TaNbCSe2 (P3m1) by r2SCAN+D3(BJ) => density of states N(E) averaged over approximately EF ± 0.2 eV 0.194 states/eV per atom
Mg3CdHgSeTe4 (Cm) by r2SCAN+D3(BJ) (remark: doubtful: it includes the strain energy of another functional's geometry) => energy relative to the composition-weighted average of Cd4HgSeTe4 and Mg4HgSeTe4 in their Imm2 forms -3.756 meV per atom
V3Mo2 (R-3m), -2.25% strain along [0001], no Poisson relaxation by TM => density of states N(E) averaged over approximately EF ± 0.2 eV 0.973 states/eV per atom, strain energy per atom 6.946 meV per atom, uniaxial stress (tension positive) -6.704 GPa
ordered Sr0.5Ca0.5O (P4/nmm), (4,4) superlattice by DFT-r2SCAN => heat of formation -3.10 eV/atom
BaCu2Si (P63/mmc) by DFT-r2SCAN => resistivity ρ at 300 K 23.4 micro-ohm cm
Cu3TaS3Se (R3m) by DFT-PBEsol => heat of formation -0.60 eV/atom
Na3TaSe4 (I-42m) by DFT-PBEsol => theoretical Eg^dir 2.496 eV
SrIn2O4 (strontium indate) (P21) by MACE-MPA-0 (machine-learned potential) => cell volume per atom 16.4 A^3/atom; vs observed: SrIn2O4 (Pnma): volume = 13.10 Å³/atom (diffraction)
Ta2W5 (R-3m) by EAM (force field) => polycrystalline shear modulus in the Voigt-Reuss-Hill approximation 126.5 GPa, Hill Young's modulus EH 328.1 GPa, second-order elastic constant C11 446.9 GPa, second-order elastic constant C12 188.4 GPa, second-order elastic constant C13 177.7 GPa, second-order elastic constant C33 443.7 GPa
Cu2In (Cmcm), (001)-plane biaxial strain: +0.5% by r2SCAN+D3(BJ)-ATM => cell volume per atom 14.8 A^3/atom
BeCdGe2As4 (I-42m) by DFT-HSE06 => heat of formation -0.16 eV/atom
TiSi4C5 (P3m1) by DFT-PBEsol (remark: without LO-TO splitting) => top zone-centre optical mode 879 cm^-1
In5N2P3 (R3m) by DFT-PBEsol => lowest optical phonon frequency at Γ (imaginary shown as negative) 35.89 cm^-1
BeCd3STe3 (P3m1) by DFT-HSE06 => theoretical Eg^dir 1.246 eV, orientationally averaged effective hole mass (harmonic average) 0.299 m_e
Sc2ZnAl3 (R-3m), +1.5% biaxial strain in the (0001) plane by DFT-r2SCAN => lattice parameter a 5.419 Å, cell length c 12.73 Å, density 3.635 g/cc, average nearest-neighbor distance ⟨dNN⟩ 2.785 Å, minimum first-shell distance around Sc 3.083 Å, d_max from Sc to its first coordination shell 3.307 Å
HfZrZnIn (P4mm) by HSE03 => theoretical energy band gap 0.00 eV
VSbO5 (C2/c) by DFT-r2SCAN => orientationally averaged effective hole mass (harmonic average) 3.514 m_e
ZrPdCuSn (F-43m) by HSE12s => density of states N(E) averaged over approximately EF ± 0.2 eV 0.302 states/eV per atom, Fermi-surface average of vF 7.632 10⁵ m/s
Zr2VAl3 (R-3m) by DFT-r2SCAN => cell volume per atom 17.7 A^3/atom
CuGeAs2 (I-42d) by DFT-PBEsol => second-order elastic constant C33 97.41 GPa, second-order elastic constant C44 20.73 GPa, Hill-averaged Poisson ratio 0.400
Mg2ZnSeTe2 (I-4m2) by DFT-HSE06 => theoretical energy band gap 2.44 eV
Ag2CuTaTe4 (P-42m), at a pressure of 3 GPa by DFT-r2SCAN => lattice parameter a 6.177 Å, cell length c 5.861 Å, density 7.209 g/cc, average nearest-neighbor distance ⟨dNN⟩ 2.596 Å, minimum first-shell distance around Te 2.532 Å, d_max from Te to its first coordination shell 2.710 Å
YTeH (P-6m2) by PBEsol on HSE06 bands + SOC => orientation-averaged electron mobility at 300 K 161.6 cm²/(V s), electron mobility perpendicular to the c axis at 300 K 176.9 cm²/(V s), μe,∥c (300 K) 130.9 cm²/(V s), longitudinal electron mobility (parallel to stress, 300 K) 130.9 cm²/(V s), μn (⊥ stress, avg., 300 K) 176.9 cm²/(V s), isotropically averaged hole mobility (T = 300 K) 539.6 cm²/(V s)
Ti3Pb (Cmcm) by DFT-PBEsol => cell volume per atom 17.9 A^3/atom